DFT results

r2SCAN run on WRuCo (P63/mmc) finished: volume per atom = 13.1 Å³/atom
rVV10 run on C13H16Ru (P212121, #19), at 2 GPa finished: volume per atom = 7.7 Å³/atom [experiment: C13H16Ru (P212121) at ambient pressure: volume 8.90 Å³/atom (150 K, diffraction)]
MS-PBEl run on Ta3B4 (Immm, #71) finished: volume per atom = 10.3 Å³/atom [experiment: volume 10.30 Å³/atom (diffraction)]
PBEsol run on Ir2CdGa (Fm-3m) finished: volume per atom = 14.9 Å³/atom
PBEsol run on SnMnLi2Se4 (I-4, #82) finished: volume per atom = 24.8 Å³/atom
PET-OMat-S (machine-learned potential) run on TaO (P4/nmm, #129) finished: volume per atom = 11.6 Å³/atom [experiment: TaO (Fm-3m): volume 10.50 Å³/atom (diffraction)]
r2SCAN run on Ga12Cr (Im-3, #204) (remark: doubtful) finished: volume per atom = 17.2 Å³/atom
r2SCAN run on ScPrSb (I4/mmm, #139) finished: volume per atom = 28.5 Å³/atom